compound; symmetry; case; functional; result; expt.
rhombohedral lanthanum aluminium oxide; -; temperature: 300; Boltzmann equation in r2SCAN; "mean lattice thermal conductivity at 300 K by the Boltzmann equation in r2SCAN 10.00 W/(m K); lattice thermal conductivity in r2SCAN at 300 K in the worst direction 9.40 W/(m K); ratio of the best direction's lattice thermal conductivity to the worst's at 300 K by the Boltzmann equation in r2SCAN 1.20; mean width of the phonons, as a share of their frequency, at 300 K by the Boltzmann equation in r2SCAN 2.10 %; share of the lattice thermal conductivity that is tunnelling between modes at 300 K by the Boltzmann equation in r2SCAN 7.00 %"; thermal conductivity 9 W/(m K) (295 K)
rhombohedral Cu3TaTe3S; No. 160; temperature: 300; Boltzmann equation in r2SCAN+rVV10; "mean lattice thermal conductivity at 300 K by the Boltzmann equation in r2SCAN 5.15 W/(m K); lattice thermal conductivity in its worst direction at 300 K by the Boltzmann equation in r2SCAN 5.11 W/(m K); ratio of the best direction's lattice thermal conductivity to the worst's at 300 K by the Boltzmann equation in r2SCAN 1.01; mean width of the phonons, as a share of their frequency, at 300 K by the Boltzmann equation in r2SCAN 1.45 %; share of the lattice thermal conductivity that is tunnelling between modes at 300 K by the Boltzmann equation in r2SCAN 0.86 %"; -
monoclinic Tl2CuCdScTe4; No. 8; -; Boltzmann equation in r2SCAN; "mean lattice thermal conductivity at 300 K by the Boltzmann equation in r2SCAN 0.40 W/(m K); lattice thermal conductivity in its worst direction at 300 K by the Boltzmann equation in r2SCAN 0.26 W/(m K); ratio of the best direction's lattice thermal conductivity to the worst's at 300 K by the Boltzmann equation in r2SCAN 2.23; mean width of the phonons, as a share of their frequency, at 300 K by the Boltzmann equation in r2SCAN 5.88 %; share of the lattice thermal conductivity that is tunnelling between modes at 300 K by the Boltzmann equation in r2SCAN 23.99 %"; -
tetragonal aluminum orthoarsenate; No. 109; temperature: 300, grain: 20; Boltzmann equation in r2SCAN; "mean lattice thermal conductivity at 300 K by the Boltzmann equation in r2SCAN 28.04 W/(m K); lattice thermal conductivity in its worst direction at 300 K by the Boltzmann equation in r2SCAN 26.40 W/(m K); ratio of the best direction's lattice thermal conductivity to the worst's at 300 K by the Boltzmann equation in r2SCAN 1.19; mean width of the phonons, as a share of their frequency, at 300 K by the Boltzmann equation in r2SCAN 0.84 %; share of the lattice thermal conductivity that is tunnelling between modes at 300 K by the Boltzmann equation in r2SCAN 1.74 %; mean lattice thermal conductivity in r2SCAN at 300 K in grains of 20 nm 8.1 W/(m K)"; -
BiRhSe; P213; temperature: 300; Boltzmann equation in r2SCAN+rVV10; "mean lattice thermal conductivity at 300 K by the Boltzmann equation in r2SCAN 12.07 W/(m K); lattice thermal conductivity in its worst direction at 300 K by the Boltzmann equation in r2SCAN 12.07 W/(m K); ratio of the best direction's lattice thermal conductivity to the worst's at 300 K by the Boltzmann equation in r2SCAN 1.00; mean width of the phonons, as a share of their frequency, at 300 K by the Boltzmann equation in r2SCAN 0.31 %; share of the lattice thermal conductivity that is tunnelling between modes at 300 K by the Boltzmann equation in r2SCAN 0.58 %"; -
trigonal Be7SnTe8; No. 156; temperature: 300; Boltzmann equation in r2SCAN+rVV10; "mean lattice thermal conductivity at 300 K by the Boltzmann equation in r2SCAN 11.52 W/(m K); lattice thermal conductivity in r2SCAN with dispersion forces at 300 K in the worst direction 2.64 W/(m K); ratio of the lattice thermal conductivity in r2SCAN with dispersion forces at 300 K in the best direction to that in the worst 6.1; mean width of the phonons, as a share of their frequency, in r2SCAN with dispersion forces at 300 K 0.5 %; share of the lattice thermal conductivity that is tunnelling between modes at 300 K by the Boltzmann equation in r2SCAN 2.00 %"; -
trigonal AlSiHSe; No. 164; temperature: 300; Boltzmann equation in r2SCAN+rVV10; "mean lattice thermal conductivity at 300 K by the Boltzmann equation in r2SCAN 6.67 W/(m K); mean width of the phonons, as a share of their frequency, in r2SCAN with dispersion forces at 300 K 3.0 %; share of the lattice thermal conductivity that is tunnelling between modes at 300 K by the Boltzmann equation in r2SCAN 4.18 %"; -
tetragonal beryllium silicon nitride; No. 115; temperature: 300, grain: 20; Boltzmann equation in r2SCAN; "mean lattice thermal conductivity at 300 K by the Boltzmann equation in r2SCAN 274.33 W/(m K); lattice thermal conductivity in its worst direction at 300 K by the Boltzmann equation in r2SCAN 173.52 W/(m K); ratio of the best direction's lattice thermal conductivity to the worst's at 300 K by the Boltzmann equation in r2SCAN 1.87; mean width of the phonons, as a share of their frequency, at 300 K by the Boltzmann equation in r2SCAN 0.13 %; share of the lattice thermal conductivity that is tunnelling between modes at 300 K by the Boltzmann equation in r2SCAN 0.02 %; mean lattice thermal conductivity in r2SCAN at 300 K in grains of 20 nm 38.3 W/(m K)"; -